DFT results

Formula & Symmetry & System & Theory & Remark & Result & measured \\
\hline
ZnMgCaP2 & P3m1, trigonal & (01-11) surface & r²SCAN & - & surface energy 0.60 J/m2 & - \\
PbSb2O6 & P-31m, trigonal & - & HSE06 & - & calculated least direct gap 3.73 eV; calculated band gap with spin-orbit coupling 3.19 eV & band gap = 3.54 eV (powder, UV-vis diffuse reflectance) \\
La2NiTiO6 & P21/c & - & r2SCAN+U+rVV10 & - & shear modulus 83 GPa; Young's modulus 216 GPa & - \\
ZrKCs2OF5 & I4mm, tetragonal & - & r²SCAN & - & energy of formation -3.39 eV/atom & - \\
LaZnGa & P63/mmc & compare: structure & LDA against the same structure relaxed again & - & energy in LDA above the lower structure in its try's report 27 meV per atom & - \\
Ta3ZrLaO11 & P6_322, hexagonal & - & r2SCAN+rVV10 & - & energy of formation -3.43 eV/atom & - \\
Zr3BN & Cmcm, orthorhombic & (0 0 1) surface & r²SCAN & - & surface energy 2.12 J/m2 & - \\
V26Nb13C26O & R-3, rhombohedral & no spin & r²SCAN & - & energy of formation -0.60 eV/atom & - \\
ZrNbNi6 & P-6m2 & - & GGA-PBEsol & - & energy of formation -0.40 eV/atom & - \\
Co3Lu & Pm-3m, cubic & - & r²SCAN & - & shear modulus 41 GPa; Young's modulus 110 GPa & - \\
In23La8 & P4/mmm, tetragonal & no spin & r²SCAN & - & volume 27.8 Å³/atom & - \\
Nb2CaO6 & C2/m, monoclinic & - & r²SCAN & - & shear modulus 52 GPa; Young's modulus 133 GPa & - \\
CoRb3F6 & Fm-3m, cubic & - & r2SCAN+rVV10 & - & volume 17.1 Å³/atom & - \\
ZnGeTeO6 & P-31c, trigonal & (11-24) surface & r²SCAN & - & surface energy 0.88 J/m2 & - \\
CuGa3As2Se2 & P-4m2 & - & r2SCAN+rVV10 & - & bulk modulus 74 GPa & - \\
GaAu5Ag & P4/mmm, tetragonal & (1 1 2) surface & r²SCAN & - & surface energy 0.83 J/m2 & - \\
Sr2PoO & R-3m, rhombohedral & - & r²SCAN & - & energy of formation -2.04 eV/atom & - \\
orthorhombic FeNdO3 & - & - & r2SCAN+U & - & density 6.90 g/cm³; energy above competing phases -37 meV/atom & density = 7.01 g/cm³ (orthorhombic) \\
Ti2Tb2O7 & Fd-3m, cubic & - & r2SCAN+rVV10 & - & volume 11.7 Å³/atom & - \\
Y2CaO4 & Fd-3m, cubic & - & r2SCAN+rVV10 & - & volume 15.7 Å³/atom & - \\
BaO3 & Aea2, orthorhombic & - & r²SCAN & - & bulk modulus 54 GPa & - \\
Zn3CdS4 & P-43m, cubic & - & HSE06 & - & calculated band gap 2.99 eV & Cd0.25Zn0.75S (alloy, P63mc): band gap = 3.2 eV (film, optical absorption) \\
Zr36H & P3m1 & no spin & r²SCAN & - & volume 23.0 Å³/atom & - \\
Al2FeMn & Pmmm, orthorhombic & (1 1 0) surface & r²SCAN & - & adsorption energy of F by r2SCAN -1.349 eV & - \\
Cs3BiSe3 & P213 & neutral Se vacancy & r²SCAN & - & change of the net moment by a vacancy 0.00 μB & - \\
BaZr(AsO4)2 & C2/m & - & r2SCAN+rVV10 & - & calculated band gap 4.50 eV & - \\
WCa3O6 & R-3, rhombohedral & - & r2SCAN+U & - & volume 13.9 Å³/atom & WCa3O6 (P21/c): volume = 12.91 Å³/atom (diffraction) \\
spinel Ga2ZnO4 & - & - & DD-r2SCANH with spin-orbit coupling & - & calculated band gap 5.58 eV & - \\
Ag2Te2S & C2/m, monoclinic & (3 1 0) surface & r2SCAN+rVV10 & - & surface energy 0.33 J/m2 & - \\
InTi4N & P6_3/mmc, hexagonal & - & r²SCAN & the magnetic order is undecided & net moment 0.00 μB/atom & - \\
Ga2ZnGeN4 & Pmn2_1, orthorhombic & - & HSE06 & - & calculated least direct gap 3.19 eV; calculated band gap with spin-orbit coupling 3.19 eV & Ga2ZnGeN4 (alloy, P63mc): band gap = 3.02 eV \\
Al24GaSc7N32 & Cmm2, orthorhombic & - & r2SCANh & - & energy of formation -1.56 eV/atom & - \\